DFT results

Calculations on SnGeO4 [Cmmm] with r2SCAN yield a volume of 10.7 Å³ per atom.

Calculations on In2SeSH2 [P1] (1 + 1 superlattice) with rev-vdW-DF2 yield a volume of 24.1 Å³ per atom.

With mBEEF, we obtain for cubic IrSn2 [Fm-3m] a volume of 21.1 Å³ per atom. When it is measured, the volume is 21.22 Å³/atom (diffraction).

Calculations on orthorhombic ordered WSi0.5Ge1.5 [Amm2] with HSE06 yield a volume of 14.5 Å³ per atom.

With r²SCAN+SOC, we obtain for BaSrO2 [P-3m1] (2 + 2 superlattice) a volume of 18.7 Å³ per atom.

With PET-OMat-S (machine-learned potential), we obtain for tetragonal SrMgSb [I4/mmm] a volume of 29.9 Å³ per atom.

Calculations on trigonal Au4In4SnBi [P3m1] (SL with (m, n) = (1, 1)) with SevenNet-l3i5 (machine-learned potential) yield a volume of 25.8 Å³ per atom.

Calculations on rhombohedral Ba3PtAu8 [R-3m] with HSE06 yield a volume of 23.0 Å³ per atom.

Calculations on orthorhombic HfNb2 [Cmcm] with r2SCAN yield a volume of 19.4 Å³ per atom.

With PET-OMAD-S (machine-learned potential), we obtain for monoclinic Pt2Cu3Au3 [P2/c] (SL with (m, n) = (2, 2)) a volume of 14.5 Å³ per atom.

With r2SCAN, we obtain for hexagonal ordered Pd2Te0.5S0.5 [P-6m2] (SL with (m, n) = (1, 1)) a volume of 17.8 Å³ per atom.

With HSE06, we obtain for hexagonal KBaSb [P6_3/mmc] a volume of 39.1 Å³ per atom.

Calculations on orthorhombic Ta3Al [Cmcm] with PBEsol yield a volume of 17.1 Å³ per atom.

With PBEsol, we obtain for InBiTeSe [R-3m] (2 + 2 superlattice) a volume of 29.6 Å³ per atom.

With MACE-MPA-0 (machine-learned potential), we obtain for Sc2IrNi [Fm-3m] a volume of 16.5 Å³ per atom.

Calculations on rhombohedral Ir3Ni2 [R-3m] with PET-OMat-S (machine-learned potential) yield a volume of 13.2 Å³ per atom.

Calculations on hexagonal Ti4GeB2P [P-6m2] with PET-OMat-S (machine-learned potential) yield a volume of 14.0 Å³ per atom.

With HSE06, we obtain for orthorhombic Sn3Ge3S2Se2Te2 [Pmm2] (SL with (m, n) = (1, 1)) a volume of 26.6 Å³ per atom.

Calculations on SrCaAg2As2 [P-3m1] with HSE06 yield a volume of 23.8 Å³ per atom.

With PET-OMAD-S (machine-learned potential), we obtain for monoclinic Ti2Nb2C3 [C2/m] a volume of 11.8 Å³ per atom.

Calculations on Ba3SrCa4Sn2Si2 [Pm] (1 + 1 superlattice) with PET-OMat-S (machine-learned potential) yield a volume of 35.1 Å³ per atom.

Calculations on orthorhombic TaTiMn4B2 [Amm2] (SL with (m, n) = (1, 1)) with MACE-MPA-0 (machine-learned potential) yield a volume of 10.9 Å³ per atom.

Calculations on trigonal Ca2Ni3CuSiGe [P3m1] (SL with (m, n) = (2, 2)) with r2SCAN yield a volume of 17.3 Å³ per atom.

Calculations on Ti2TaMoCu2 [P4mm] (1 + 1 superlattice) with r²SCAN+SOC yield a volume of 14.9 Å³ per atom.

With r2SCAN, we obtain for monoclinic BiTaO4 [P2/c] a volume of 13.4 Å³ per atom. As measured, BiTaO4 (Pnna) has a volume of 13.72 Å³/atom (diffraction).

Calculations on hexagonal SrHgBi [P6_3mc] with HSE06 (remark: doubtful) yield a volume of 32.6 Å³ per atom.

With PBEsol, we obtain for tetragonal PtRhIn4 [P4/mmm] (SL with (m, n) = (1, 1)) a volume of 21.2 Å³ per atom.

Calculations on trigonal Hf4AgHgN2 [P-3m1] (SL with (m, n) = (2, 2)) with HSE12+SOC yield a volume of 16.3 Å³ per atom.

Calculations on tetragonal TaTiW2 [P4/mmm] (SL with (m, n) = (1, 1)) with r²SCAN+SOC yield a volume of 16.3 Å³ per atom.

Calculations on Sr2Sb2O4BrCl [Pm] (1 + 1 superlattice) with MACE-MPA-0 (machine-learned potential) yield a volume of 22.3 Å³ per atom.

Calculations on ZrSnO4 [Pmmn] (2 + 2 superlattice) with HSE06 yield a volume of 11.3 Å³ per atom.

With PET-OMat-S (machine-learned potential), we obtain for tetragonal Ti2RhAu3 [P4mm] a volume of 16.5 Å³ per atom.